rutile TiO2
functional: HSE06
calculated energy band gap: 3.38 eV
measured: band gap 3.05 eV (rutile)

Zn3CdS4 (P-43m)
functional: LDA
calculated energy band gap: 1.53 eV
measured: Cd0.25Zn0.75S (alloy, P63mc): band gap 3.2 eV (film, optical absorption)

Mo2Co3Ni (P-6m2)
functional: AM05
calculated energy band gap: 0.00 eV

SrMg3SnN4 (Cm), +1.5% (001) biaxial strain
functional: DD-r²SCANH
calculated energy band gap: 2.63 eV

CrPt4Pd (Pmmm)
functional: LDA
calculated energy band gap: 0.00 eV

Na4RaP2 (R-3m), uniaxial strain ∥ [1-100]: -3%, transverse dimensions constant
functional: N12-SX
calculated energy band gap: 1.45 eV

Mg2AgAl (P6_3/mmc), lattice parameters set to Mg2PdAl values
functional: HSE06
calculated energy band gap: 0.00 eV

MgCu2SiTe3Se (Cm)
functional: HSE06
calculated energy band gap: 1.65 eV

CdHgSe2 (Cm)
functional: BEEF-vdW
calculated energy band gap: 0.00 eV

LiZrIrSi (F-43m)
functional: DD-PBE0
calculated energy band gap: 1.76 eV

LaMoN3 (Pmc21)
functional: DD-RSH-CAM+SOC
calculated energy band gap: 1.55 eV

LaCaAuAg (F-43m)
functional: HSE06
calculated energy band gap: 0.00 eV